With DFT-LDA, we obtain for a (001)-oriented film of sodium hexafluoroarsenate (NaAsF6) (ca. 8 Å thick, in the ordered crystal's own setting, outermost F sites occupied by H) an ionization potential of 8.08 eV.
With PBE0@PBE, we obtain for the (110) facet of antifluorite potassium hexachloroplatinate (13.7-Å-thick slab) an ionization potential of 8.47 eV.
With PW91, we obtain for the (010) facet of tantalum pentoxide (Ta2O5) in Cmmm (19.5-Å-thick slab) an ionization potential of 5.37 eV.
Calculations on a two-dimensional structure of bulk Janus 3R-MoSSe (2L) with HSE06@PBE (remark: doubtful) yield an ionization potential of 4.63 eV.
Calculations on a two-dimensional structure of ZrHf2S6 in C2/m (1L) with HSE06@PBE yield an ionization potential of 6.90 eV.
With PBE+D3(BJ), we obtain for the (10-10) facet of wurtzite indium arsenide (7.4-Å-thick slab) an ionization potential of 4.88 eV. In experiments on InAs (F-43m), the ionisation energy is 5.42 eV.
With HSE06@PBE, we obtain for the (11-20) facet of Al2CTe in R3m (9.2-Å-thick slab) an ionization potential of 4.91 eV.
Calculations on a two-dimensional structure of NbS2I2 with DFT-LDA yield an ionization potential of 5.72 eV.
Calculations on a sheet of WMoSe4 in Pmmn (1 layer) with HSE06@PBE yield an ionization potential of 5.32 eV.
With GGA-PBEsol, we obtain for the (110) facet of zinc-blende aluminum antimonide (10.9-Å-thick slab) an ionization potential of 4.86 eV. Experimentally, it has an ionisation energy of 5.22 eV ((110) face).
Calculations on a two-dimensional structure of BiSc2SbSe4Te2 in Cm (1L) with vdW-DF-cx (remark: doubtful) yield an ionization potential of 4.65 eV.
With PBE+D3(BJ), we obtain for a two-dimensional structure of lead iodide (PbI2) in P63mc (1L) an ionization potential of 6.33 eV.
With GGA-PBEsol, we obtain for the (001) facet of huebnerite manganese tungstate (10.0-Å-thick slab) an ionization potential of 5.33 eV.
Calculations on a (11-20)-oriented film of ordered In0.5Ga0.5P0.5As0.5 (ca. 8 Å thick, in the ordered crystal's own setting) with GGA-PBE yield an ionization potential of 5.21 eV.
With HSE06@PBE, we obtain for the (010) facet of GaIn2P3 in Imm2 (12.1-Å-thick slab) an ionization potential of 5.49 eV.
With GGA-PBE, we obtain for the (110) facet of chalcopyrite cadmium tin arsenide (6.5-Å-thick slab) an ionization potential of 5.01 eV.